Calculated properties

| crystal | space group | case | theory | magnetic moment per atom [μ_B/atom] | experimental value |
|---|---|---|---|---|---|
| rhombohedral iron palladium | R-3m | - | r2SCAN+rVV10 | 1.7 | Fe0.5Pd0.5 (alloy, Fm-3m): saturation moment per atom = 1.604 μB |
| FeNiGe | P63/mmc | +1.6% biaxial strain in the (11-20) plane | LDA | 0.5 | - |
| trigonal ReSnS3Se | P3m1 | - | rev-vdW-DF2 | 0.1 | - |
| orthorhombic Ni5Pd4Fe2Mn | Pmm2 | +2% biaxial strain in the (001) plane | LDA | 1.2 | - |